First-principles data

Calculations on Al2C3 [C2/m] with rSCAN yield an electronic density of states near the Fermi level (within about 0.2 eV) of 0.204 states/eV per atom.
Calculations on WMoRu2 [I4/mmm] with rMS-RPBEl yield an electronic density of states near the Fermi level (within about 0.2 eV) of 0.999 states/eV per atom and a mean magnitude of the group velocity on the Fermi surface of 5.715 10⁵ m/s.
Calculations on CaOsPtSi2 [I-4m2] with optB86b-vdW yield an electronic density of states near the Fermi level (within about 0.2 eV) of 0.310 states/eV per atom.
With WC, we obtain for SeV [P63/mmc] (+1% [0001] uniaxial strain) (remark: not the ground state) an electronic density of states near the Fermi level (within about 0.2 eV) of 0.993 states/eV per atom, a mean magnitude of the group velocity on the Fermi surface of 2.328 10⁵ m/s, a near-E_F spin polarization of 59.70 % and a maximum atom-resolved spin moment of 2.287 μ_B.
Calculations on VZnZr2 [P4/mmm] with HSE06 hybrid DFT yield an electronic density of states near the Fermi level (within about 0.2 eV) of 0.960 states/eV per atom and a mean magnitude of the group velocity on the Fermi surface of 3.666 10⁵ m/s.
With HISS, we obtain for Mo4Ru [I4/m] an electronic density of states near the Fermi level (within about 0.2 eV) of 0.680 states/eV per atom.
With r2SCAN meta-GGA, we obtain for MgAu2AgAl2 [P-3m1] an electronic density of states near the Fermi level (within about 0.2 eV) of 0.217 states/eV per atom, a ħω_p (directional average) of 7.342 eV, an in-plane Drude plasma frequency of 7.479 eV, a c-axis Drude plasma frequency of 7.059 eV, a ρ × λ (directional average) of 11.46 10⁻¹⁶ Ω m² and a product of resistivity and electron mean free path in the ab plane of 11.02 10⁻¹⁶ Ω m².
Calculations on B2CoW2 [Immm] with GGA-PBEsol yield an electronic density of states near the Fermi level (within about 0.2 eV) of 0.479 states/eV per atom, a Hill-averaged shear modulus G_H of 226.2 GPa, an E_VRH of 561.1 GPa, a Voigt-Reuss-Hill Poisson ratio ν_VRH of 0.240, a longitudinal sound velocity v_l (polycrystalline) of 6.701 km s⁻¹ and an aggregate shear-wave velocity V_S of 3.917 km s⁻¹.
With HSE06 hybrid DFT, we obtain for W5Mo4 [I4/mmm] (at 10 GPa) an electronic density of states near the Fermi level (within about 0.2 eV) of 0.365 states/eV per atom.
Calculations on NbW [P21/m] (at the lattice parameters of TaNb) with optB86b-vdW yield an electronic density of states near the Fermi level (within about 0.2 eV) of 0.779 states/eV per atom and a mean magnitude of the group velocity on the Fermi surface of 5.442 10⁵ m/s.
Calculations on Rh5Ni [P4/mmm] (+2% uniaxial strain along [001]) with HSE06 hybrid DFT yield an electronic density of states near the Fermi level (within about 0.2 eV) of 0.855 states/eV per atom, a strain-induced change in total energy of 4.712 meV atom⁻¹ and a uniaxial stress (tension positive) of 5.536 GPa.
Calculations on CuIr3 [R-3m] with MVS yield an electronic density of states near the Fermi level (within about 0.2 eV) of 0.693 states/eV per atom and a mean magnitude of the group velocity on the Fermi surface of 6.130 10⁵ m/s.
With mBEEF, we obtain for PbSi3C3Sn [Pm] an electronic density of states near the Fermi level (within about 0.2 eV) of 0.283 states/eV per atom.
Calculations on FeIrMnSn [Pmmm] with PBEsol+SOC yield an electronic density of states near the Fermi level (within about 0.2 eV) of 0.887 states/eV per atom, a maximum atom-resolved spin moment of 3.101 μ_B and a largest absolute orbital contribution to an atom's magnetic moment of 0.089 μ_B.
With r2SCAN meta-GGA, we obtain for Ca2Pd3Si [R-3m] (+1% (11-20) biaxial strain) an electronic density of states near the Fermi level (within about 0.2 eV) of 0.280 states/eV per atom, a strain-induced change in total energy of 2.338 meV atom⁻¹ and an avg. in-plane stress (+ = tension) of 1.954 GPa.
With r²SCAN+D4+SOC, we obtain for Ag5Cu [Pmmm] an electronic density of states near the Fermi level (within about 0.2 eV) of 0.256 states/eV per atom.
Calculations on Ga2Al3P3Sb2 [R3m] (on the lattice of Ga2Al3P3As2) with v2-sregTM yield an electronic density of states near the Fermi level (within about 0.2 eV) of 0.048 states/eV per atom.
In experiments on Cr2Se3 (R-3), the ordered moment is 2.6 μB (for Cr, 6.5 K, quoted from the magnetic structure study of Adachi et al.). Calculations on Cr2Se3 [R-3c] with GGA-PBEsol yield an electronic density of states near the Fermi level (within about 0.2 eV) of 0.107 states/eV per atom and a maximum atom-resolved spin moment of 2.904 μ_B.
Calculations on HfScB4 [P6/mmm] with AM05 yield an electronic density of states near the Fermi level (within about 0.2 eV) of 0.218 states/eV per atom.
With LDA+SOC, we obtain for SSeSn2Te2 [Pm] an electronic density of states near the Fermi level (within about 0.2 eV) of 0.307 states/eV per atom.
With r2SCAN meta-GGA, we obtain for Ca2Sb2Sn [Immm] an electronic density of states near the Fermi level (within about 0.2 eV) of 0.321 states/eV per atom.
With r2SCAN meta-GGA, we obtain for Al2AsP [R-3m] (+1.6% (0001) biaxial strain) an electronic density of states near the Fermi level (within about 0.2 eV) of 0.301 states/eV per atom, a strain-induced change in total energy of 4.846 meV atom⁻¹ and an avg. in-plane stress (+ = tension) of 2.752 GPa.
With GGA-PBEsol, we obtain for Ba2GaZn [P4/mmm] an electronic density of states near the Fermi level (within about 0.2 eV) of 0.699 states/eV per atom, a mean magnitude of the group velocity on the Fermi surface of 4.487 10⁵ m/s, a Hill-averaged shear modulus G_H of 18.37 GPa, an E_VRH of 44.80 GPa, a stiffness matrix element C11 of 54.75 GPa and a stiffness matrix element C12 of 7.36 GPa.
With r2SCAN meta-GGA, we obtain for CGeSi2 [Fmm2] (-1.6% [001] uniaxial strain) an electronic density of states near the Fermi level (within about 0.2 eV) of 0.031 states/eV per atom, a strain-induced change in total energy of 2.326 meV atom⁻¹ and a uniaxial stress (tension positive) of -2.860 GPa.